DFT results

Compound; Space group; System; Theory; Remark; Result; measured
Ni3O4; Cmmm; -; PBE+U; -; net moment 0.00 μB per atom; -
alpha-HgI2; -; -; r²SCAN+D4; -; energy of formation -0.35 eV per atom; formation enthalpy = -25.3 kcal/mol (298 K)
Sc5Ga3; Pbam; -; DFT (r2SCAN); -; "density 4.41 g/cm³; energy above competing phases 50 meV/atom; cohesive energy 4.14 eV/atom; states at Fermi level 0.68 per eV per atom"; -
FeZrO3; R-3; -; r²SCAN+rVV10; -; "density 5.58 g/cm³; energy above competing phases 178 meV/atom; cohesive energy 6.58 eV/atom"; -
RbFe2F7; Ima2; -; r²SCAN+U; -; "density 3.76 g/cm³; energy above competing phases 1 meV/atom"; -
CoFeVO4; Pm; -; r²SCAN+U; -; net moment 0.00 μB per atom; -
NeWI3; P-6; -; r²SCAN+rVV10; -; "density 5.53 g/cm³; energy above competing phases 108 meV/atom; cohesive energy 2.60 eV/atom"; -
LiCoF4; Pnc2; transition: Néel; r²SCAN+U fit to orders, mean field; -; mean-field Néel temperature by the fit to orders 192 K; -
Be2AlF7; R-3; -; DFT (r2SCAN); -; volume 12.5 Å³ per atom; -
CrV2O7; C2/m; -; DFT (r2SCAN); the magnetic order is undecided; "largest atomic moment 1.66 μB; magnetisation 0.17 T; size of the spin polarisation at Fermi level 100 %; lead of parallel spins over the best other order 0.0 meV per magnetic atom"; -
Li2PaSe3; Immm; -; r²SCAN+rVV10; -; "shear modulus 27 GPa; Young's modulus 66 GPa"; -
MnF3; R-3c; -; DFT (r2SCAN); -; volume 13.6 Å³ per atom; MnF3 (C2/c): volume = 12.55 Å³/atom (diffraction)
PdUO4; P-1; without spin polarization; DFT (r2SCAN); -; energy of formation -2.29 eV per atom; -
Cr2TiO6; P42/mnm; -; r²SCAN+U; -; "largest atomic moment 1.88 μB; magnetisation 0.53 T; size of the spin polarisation at Fermi level 100 %; lead of parallel spins over the best other order 52 meV per magnetic atom"; -
TiVO3; R-3; -; r²SCAN+rVV10; -; calculated band gap 0.61 eV; -
K2Hg3Se4; Pbcn; -; hybrid DFT (HSE06); -; "calculated least direct gap 2.13 eV; calculated band gap with spin-orbit coupling 2.10 eV"; -